Calculated properties

Calculations on Nb3Te [Pm-3n] with HSE06 with spin-orbit coupling yield a calculated band gap of 0.0 eV. In the lab, Nb3Te (Pm-3n) shows a band gap of 0 eV (A15, a metal, no gap).
With GW (G0W0 from r2SCAN), we obtain for Nd3S2Br5 [Pnma] (remark: 4f levels left out) a calculated band gap of 4.8 eV.
Calculations on a Sᵢ center in manganese cobalt silicide Mn₃CoSi₄ [R3, rhombohedral] with DFT (r2SCAN) yield a change in total magnetic moment of the cell on adding one S atom of -2.56 Bohr magnetons.
Calculations on the radium cobalt oxide Ra₄Co₃O₁₀ [P2₁/c, monoclinic] with DFT (r2SCAN) yield a mean atomic volume of 15 Å³/atom.
With DFT (r2SCAN), we obtain for the (10-11) surface of Lu2CoGa3 [P-3m1] (remark: perhaps lowered by a distortion) a specific surface energy of 1.3 J m-2.
Calculations on a (021)-oriented surface of yttrium aluminum osmium oxide Y₂₄Al₇OsO₄₈ [Cm, monoclinic] with DFT (r2SCAN) yield a specific surface energy of 1.1 J m-2.
Calculations on In₈As₇P [F4̄3m, cubic] with hybrid DFT (HSE06) yield a calculated band gap of 0.5 eV.
With DFT (r2SCAN), we obtain for the (001) surface of Er5NiS4 [I4/m] (remark: on (001), with the saddle 0.42 eV below the gas) a NH₃ dissociation barrier starting from the gas-phase molecule at the r2SCAN level of 0.00 eV.
With r2SCAN, harmonic, we obtain for the mercury zinc oxide Hg₂ZnO₃ [Cmc2₁, orthorhombic] a min ω_opt(Γ) (r2SCAN, < 0 if imaginary) of 33 1/cm, a highest Γ-point phonon frequency without LO-TO splitting (r2SCAN) of 522 1/cm, a softest cell-doubling zone-boundary phonon in r2SCAN (imaginary frequencies given as negative) of -12 1/cm, a largest imaginary phonon frequency (r2SCAN, given as negative, 0 if none) of -12 1/cm and a highest lattice vibrational frequency from the r2SCAN meta-GGA of 524 1/cm.
With DFT (r2SCAN), we obtain for Zr₈C₄O₃ [R3̄m, rhombohedral] a magnetic moment per atom of 0.0 μB per atom.
With DFT (r2SCAN), we obtain for theta-Fe₄Al₁₃ [C2/m, monoclinic] a bulk modulus of 127 GPa.
With DFT (r2SCAN), we obtain for the Ta-Nb-V compound Ta₄Nb₃V [P4/mmm, tetragonal] a mean atomic volume of 18 Å³/atom.
Calculations on a (112)-oriented surface of lanthanum palladium gold antimonide La₁₆Pd₁₅AuSb₃₂ [I4̄2m, tetragonal] with r2SCAN+rVV10 yield a specific surface energy of 0.9 J m-2.
Calculations on a (211)-oriented surface of strontium boride SrB₆ [Pm3̄m, cubic] with DFT (r2SCAN) yield a vacuum work function of 3.8 eV. In the lab, SrB6 (Pm-3m) shows a work function of 2.67 eV (Richardson constant 0.14 A/cm2K2).
Calculations on Bi2SiO5 [Cmc21] with r2SCAN+rVV10 yield a theoretical density of 7.96 g/cm³, an E_compound − E_competing phases of 2 meV per atom and an E_coh of 5.04 eV per atom.
With hybrid DFT (HSE06), we obtain for ZrTiO4 [P21212] a calculated band gap of 4.3 eV. In experiments on ZrTiO4 (alloy, Pbcn), the band gap is 3.65 eV (diffuse reflectance at room temperature).
Calculations on C₆O₃N₆ [P6₃/m, hexagonal] with r2SCAN+rVV10 yield a modulus of elasticity in shear of 7 GPa and a Young modulus of 17 GPa.
With hybrid DFT (HSE06), we obtain for MgCdSi₂As₄ [I4̄, tetragonal] a mean atomic volume of 24 Å³/atom.
Calculations on Cd₃Te₂S [P3m1, trigonal] with G0W0 with spin-orbit coupling yield a calculated band gap of 1.0 eV.
Calculations on a (130)-oriented surface of Sr-Mg-In compound Sr₃Mg₂In₉ [Immm, orthorhombic] with DFT (r2SCAN) yield a specific surface energy of 0.6 J m-2.
Calculations on a Cd₄TeSe₃(102) slab [I4̄2m, tetragonal] with RPBE (remark: relaxed again to a volume 9% larger than its try's) yield a DFT (RPBE) adsorption energy for H* of 1.20 eV.
With r2SCAN+rVV10, we obtain for the cesium calcium chloride Cs₄CaCl₆ [R3̄c, rhombohedral] a theoretical density of 3.28 g/cm³, an E_compound − E_competing phases of 10 meV per atom and an E_coh of 3.69 eV per atom.
With RPBE, we obtain for the (100) surface of antiperovskite Pr3InN [Pm-3m] a DFT (RPBE) adsorption energy for H* of -0.66 eV, an energy of adsorption of NH (GGA-RPBE) of -1.54 eV and a DFT-RPBE adsorption energy of atomic hydrogen minus that of NH of 0.89 eV.
Calculations on LiSr₁₅Cu₈Ir₈O₄₈ [P1, triclinic] with r2SCAN+U yield a mean atomic volume of 12 Å³/atom.